Computed values

Q: What does r2SCAN+D3(BJ) give for monoclinic Sn3TaS4Se4 (P2/m, monoclinic)?
A: The lattice parameter a is 6.509 Å, the b lattice parameter is 3.697 Å and the unit cell dimension c is 12.08 Å.

Q: What does DFT-r2SCAN give for N-site P in orthorhombic WNa5NO4 (Cmc21, orthorhombic) (1 out of 4)?
A: The lattice parameter a is 9.849 Å, the b lattice parameter is 5.916 Å, the unit cell dimension c is 10.55 Å, the d_avg (doped site to nearest atom) is 2.235 Å and the relative change in volume per atom is 3.188 %.

Q: What does DFT-r2SCAN give for S-site Br (4-fold site) in hexagonal trivanadium tetrasulfide (P63/m, hexagonal) (6.25% Br substitution)?
A: The lattice parameter a is 9.181 Å, the unit cell dimension c is 3.233 Å, the average bond length at the dopant site (4 nearest neighbors) is 2.601 Å and the relative change in volume per atom is 1.288 %.

Q: What does r2SCAN+D3(BJ) give for Te-site Se (6-fold site) in Bi2Te3-type diindium tritelluride (R-3m, rhombohedral) (1 out of 21)?
A: The lattice parameter a is 4.251 Å, the unit cell dimension c is 29.35 Å, the average bond length at the dopant site (6 nearest neighbors) is 3.032 Å and the relative change in volume per atom is -0.719 %.

Q: What does DFT-PBEsol give for Y-site Gd in tetragonal Ga2ScY2 (P4/mbm, tetragonal) (1 out of 12)?
A: The lattice parameter a is 7.393 Å, the unit cell dimension c is 4.219 Å, the average bond length at the dopant site (6 nearest neighbors) is 3.054 Å and the relative change in volume per atom is 0.151 %.

Task: estimate the r2SCAN+D3(BJ) result for Se-site S (3-fold site) in rhombohedral In3Se4 (R-3m, rhombohedral) (1 out of 16).
Answer: lattice parameter a 3.981 Å, unit cell dimension c 38.29 Å, average bond length at the dopant site (3 nearest neighbors) 2.544 Å and relative change in volume per atom -0.713 %

Q: What does DFT-PBEsol give for Ca2Pt2GaSn3 (Cm)?
A: The lattice parameter a is 10.70 Å, the b lattice parameter is 4.369 Å, the unit cell dimension c is 7.325 Å, the ρ_calc is 8.691 g/cm^3, the average nearest-neighbour interatomic distance is 2.769 Å and the interaxial angle β in the conventional cell is 90.38 degrees.

Q: What does DFT-r2SCAN give for tetragonal Al4RhRu3 (P4/mmm, tetragonal)?
A: The lattice parameter a is 2.976 Å and the unit cell dimension c is 11.96 Å.

Task: estimate the DFT-PBEsol result for trigonal FeNaCs2H6 (P-3m1, trigonal).
Answer: lattice parameter a 6.161 Å, unit cell dimension c 5.516 Å, ρ_calc 3.211 g/cm^3, average nearest-neighbour interatomic distance 1.950 Å and shortest nearest-neighbor distance 1.607 Å

Q: What does DFT-r2SCAN give for In3Ga3AlAs7 (Cm)?
A: The lattice parameter a is 18.09 Å, the b lattice parameter is 4.138 Å and the unit cell dimension c is 10.12 Å.

Task: estimate the DFT-r2SCAN result for Mo-site vanadium (site 2 of 4) in rhombohedral Mo7Ta (R-3m, rhombohedral) (1 out of 28).
Answer: lattice parameter a 4.471 Å, unit cell dimension c 21.89 Å, average bond length at the dopant site (8 nearest neighbors) 2.726 Å and relative change in volume per atom -0.528 %

Task: estimate the DFT-r2SCAN result for Mg-site Be in rhombohedral PdMgF6 (R-3, rhombohedral) (1 out of 4).
Answer: lattice parameter a 4.941 Å, unit cell dimension c 13.48 Å, average bond length at the dopant site (6 nearest neighbors) 2.000 Å and relative change in volume per atom -1.030 %

Q: What does DFT-r2SCAN give for Ni substituting for Zn (next to 4 Al, 4 Hf and 4 Zn) in Hf2Zn3Al3 (Pmmm) (1 in 12)?
A: The lattice parameter a is 4.016 Å, the b lattice parameter is 4.023 Å, the unit cell dimension c is 7.982 Å, the average bond length at the dopant site (12 nearest neighbors) is 2.781 Å and the relative change in volume per atom is -0.681 %.

Q: What does DFT-r2SCAN give for Si substituting for Ga in GaO (Immm) (1 in 18)?
A: The lattice parameter a is 3.251 Å, the b lattice parameter is 3.971 Å, the unit cell dimension c is 8.239 Å, the average bond length at the dopant site (4 nearest neighbors) is 1.783 Å and the relative change in volume per atom is -0.614 %.

Task: estimate the DFT-r2SCAN result for tetragonal PdBe12 (I4/mmm, tetragonal).
Answer: lattice parameter a 7.256 Å and unit cell dimension c 4.182 Å
In the lab, it shows a = 7.271, c = 4.251 Å (ThMn12 type).

Q: What does DFT-r2SCAN give for cubic ZnN2O6 (Pa-3, cubic)?
A: The lattice parameter a is 7.490 Å.

Q: What does DFT-r2SCAN give for Na substituting for Si in hexagonal WSi2 (P6222) (1 in 18)?
A: The lattice parameter a is 4.646 Å, the unit cell dimension c is 6.547 Å, the average bond length at the dopant site (10 nearest neighbors) is 2.687 Å and the relative change in volume per atom is 1.875 %.

Q: What does DFT-r2SCAN give for Zn-site C in wurtzite zinc(II) sulfide (1 out of 24)?
A: The lattice parameter a is 3.753 Å, the unit cell dimension c is 6.334 Å, the average bond length at the dopant site (4 nearest neighbors) is 2.108 Å and the relative change in volume per atom is -1.370 %.

Q: What does DFT-r2SCAN give for Zr-site Ta in trigonal Nb2ZrCN2 (P-3m1, trigonal) (1 out of 4)?
A: The lattice parameter a is 3.167 Å, the unit cell dimension c is 7.767 Å, the average bond length at the dopant site (6 nearest neighbors) is 2.206 Å and the relative change in volume per atom is -0.961 %.

Task: estimate the DFT-r2SCAN result for N-site C (next to 3 Hf and 3 Nb) in trigonal NbTiHfN3 (P3m1, trigonal) (1 out of 27).
Answer: lattice parameter a 3.123 Å, unit cell dimension c 7.597 Å, average bond length at the dopant site (6 nearest neighbors) 2.181 Å and relative change in volume per atom 0.522 %

Q: What does DFT-HSE06 give for Sb substituting for Bi in Cs2Rb2HgBi2 (R-3m) (25% Sb)?
A: The lattice parameter a is 6.467 Å, the unit cell dimension c is 32.14 Å, the d_avg (doped site to nearest atom) is 2.672 Å and the relative change in volume per atom is -1.192 %.

Q: What does DFT-r2SCAN give for C substituting for P (next to 2 Pd and 2 Si) in PdSi2P3 (Imm2) (1 in 15)?
A: The lattice parameter a is 3.513 Å, the b lattice parameter is 11.17 Å, the unit cell dimension c is 5.431 Å, the average bond length at the dopant site (4 nearest neighbors) is 1.963 Å and the relative change in volume per atom is -3.140 %.

Task: estimate the DFT-r2SCAN result for rhombohedral VTa17N18 (R3m, rhombohedral).
Answer: lattice parameter a 8.784 Å and unit cell dimension c 17.23 Å

Task: estimate the DFT-r2SCAN result for monoclinic SnSi6C (Cm, monoclinic).
Answer: lattice parameter a 12.30 Å, b lattice parameter 3.710 Å, unit cell dimension c 6.594 Å, ρ_calc 3.350 g/cm^3, average nearest-neighbour interatomic distance 2.168 Å and interaxial angle β in the conventional cell 99.66 degrees

Q: What does DFT-HSE06 give for rhombohedral magnesium cyanamide (R-3m, rhombohedral)?
A: The lattice parameter a is 3.275 Å, the unit cell dimension c is 14.09 Å, the ρ_calc is 2.448 g/cm^3, the average nearest-neighbour interatomic distance is 1.465 Å and the shortest nearest-neighbor distance is 1.219 Å.
Experimentally, it has a = 3.273, c = 14.128 Å (powder X-ray diffraction).

Task: estimate the DFT-r2SCAN result for C substituting for B in AlB2-type MgB2 (P6/mmm) (1 in 48).
Answer: lattice parameter a 3.062 Å, unit cell dimension c 3.508 Å, average bond length at the dopant site (3 nearest neighbors) 1.690 Å and relative change in volume per atom -0.490 %

Q: What does DFT-r2SCAN give for Mg-site Na in alpha-magnesium sesquicarbide (1 out of 16)?
A: The lattice parameter a is 5.303 Å, the b lattice parameter is 6.489 Å, the unit cell dimension c is 3.693 Å, the average bond length at the dopant site (5 nearest neighbors) is 2.486 Å and the relative change in volume per atom is 1.420 %.

Task: estimate the DFT-PBEsol result for a (010)-oriented film of NiPt3W (ca. 14 Å thick, in the ordered crystal's own setting).
Answer: lattice parameter a 4.676 Å, b lattice parameter 4.692 Å, average nearest-neighbour interatomic distance 2.641 Å and distance between the outermost atomic planes 12.11 Å

Task: estimate the DFT-r2SCAN result for Te substituting for As in Al2PAs (P-4m2) (12.5% Te).
Answer: lattice parameter a 3.965 Å, unit cell dimension c 11.14 Å, average bond length at the dopant site (4 nearest neighbors) 2.687 Å and relative change in volume per atom 1.199 %

Task: estimate the DFT-PBEsol result for B substituting for Te in rock-salt GaTe (Fm-3m) (3.7% B).
Answer: lattice parameter a 5.762 Å, average bond length at the dopant site (6 nearest neighbors) 2.260 Å and relative change in volume per atom -1.874 %

Task: estimate the DFT-r2SCAN result for hexagonal SnNi2Zr (P63/mmc, hexagonal).
Answer: lattice parameter a 4.246 Å, unit cell dimension c 8.115 Å, ρ_calc 8.578 g/cm^3, average nearest-neighbour interatomic distance 2.611 Å and shortest nearest-neighbor distance 2.560 Å
Experiment gives SnNi2Zr (MnCu2Al type (Heusler), Fm-3m) a density of 8.82 g/cm³ (X-ray density, X-ray powder diffraction).

Q: What does DFT-r2SCAN give for NbMoPd4 (Pmmm)?
A: The lattice parameter a is 2.785 Å, the b lattice parameter is 3.940 Å, the unit cell dimension c is 8.323 Å, the ρ_calc is 11.18 g/cm^3, the average nearest-neighbour interatomic distance is 2.748 Å and the shortest nearest-neighbor distance is 2.715 Å.